Calculated properties

BiTeI (P3m1) by the study of doping limits (r2SCAN+rVV10, against HSE06's band edges) -> n-type doping limit (E_CBM − E_F) 0.33 eV, p-type doping limit relative to the valence band maximum 0.28 eV
Pd7Se2 (P2_1/c) by r2SCAN+rVV10 -> average volume per atom 15.6 Å^3/atom; vs expt.: volume 15.45 Å³/atom (diffraction)
LiCaN (P4_2/mmc) by the study of doping limits (r2SCAN, against HSE06's band edges) -> n-type doping limit (E_CBM − E_F) -0.86 eV, p-type doping limit relative to the valence band maximum 1.05 eV
SrFeTeO6 (C2), (10-1) surface, on: cation by r2SCAN+U -> E_ad of H2O on a metal(loid) cation -1.15 eV, E_ad of NH3 on a metal(loid) cation -0.99 eV, H2O adsorption energy minus NH3 adsorption energy on a metal/metalloid cation -0.16 eV
Y2Sc2O (P4/mmm) by r2SCAN+rVV10 -> shear modulus μ 48 GPa, Young's modulus E 117 GPa
cobaltite (CoAsS), (001) face, without spin polarization by r²SCAN (remark: may be polar) -> surface energy γ 1.22 J/m^2
4H-SiC, Rh(Si) center by r2SCAN, against HSE06's band edges -> donor ionization energy 1.38 eV, acceptor level position above E_v 2.33 eV
BaAg2Te2 (Pnma) by the study of doping limits (r2SCAN, against HSE06's band edges) -> n-type doping limit (E_CBM − E_F) 0.779 eV, p-type doping limit relative to the valence band maximum -0.33 eV
NiC2O4 (P21/c) by HSE -> net spin moment 0.00 μB per atom
CaLu2Se4 (Pnma) by HSE -> calculated E_g^dir 1.99 eV, calculated electronic band gap E_g with SOC included 1.90 eV
Tl2Cu2Hf3Se8 (C2/m), (20-1) face by r²SCAN -> valence band maximum below the vacuum level 4.27 eV
Bi2Mg4O9 (P-3c1) by HSE -> calculated band-gap energy 2.85 eV
Hf2NbMn8Al (P3m1), (10-10) face by r²SCAN -> surface energy γ 2.14 J/m^2
CaV2O4 (Pnma) by r²SCAN -> ΔE_f -2.87 eV per atom
Nb6Cu7 (R-3m), (01-12) face by r²SCAN -> surface energy γ 2.23 J/m^2
AuB26N27 (Cm) by r2SCAN+rVV10 -> ΔE_f -1.23 eV per atom
Y2OsC2 (Pnma) by r²SCAN -> shear modulus μ 80 GPa, Young's modulus E 200 GPa
CsLuCdSe3 (Cmcm) by r2SCAN+rVV10 -> net spin moment 0.00 μB per atom
ZrGeTe3 (Pnma) by HSE -> calculated band-gap energy 0.41 eV
Ti3Si (P42/n), (110) surface by r²SCAN -> vacuum work function 3.67 eV
AgIn16Ga15Sb32 (I-4m2) by HSE -> calculated band-gap energy 0.00 eV
Tl6TeO6 (R-3) by r²SCAN -> ΔE_f -0.92 eV per atom
IrPdB (Fdd2), (101) face by RPBE -> RPBE-calculated oxygen adsorption energy ΔE_O* -0.22 eV, RPBE-calculated carbon adsorption energy ΔE_C* 2.10 eV, RPBE adsorption energy of C relative to that of O 2.321 eV
Co2GaPb (Fm-3m), (110) face, slab: large by the study of adsorption in BEEF-vdW (on RPBE's structures) -> BEEF-vdW ensemble uncertainty in the O adsorption energy 0.28 eV
Rb2HfF6 (P-3m1) by DD-RSH-CAM with spin-orbit coupling -> calculated energy by which the lowest direct gap exceeds the band gap with the DD-RSH-CAM functional 0.00 eV
Nb4WSi3 (I4/mcm), (102) surface by r²SCAN -> surface energy γ 2.46 J/m^2
A15 Mo3Ga (Pm-3n), (100) surface by r²SCAN -> surface energy γ 2.79 J/m^2
rocksalt YN, Vac(N)⁰ center by r²SCAN -> ΔM_tot per vacancy 0.00 μB
NaPd2Ag (I4/mmm) by r²SCAN -> ΔE_f -0.06 eV per atom
PdSc8In7F48 (P-1) by r²SCAN -> ΔE_f -3.44 eV per atom
Zr3Sn2 (P4/mbm), (211) face by r²SCAN -> vacuum work function 4.02 eV
Zn3WN4 (Pmm2) by HSE -> net spin moment 0.00 μB per atom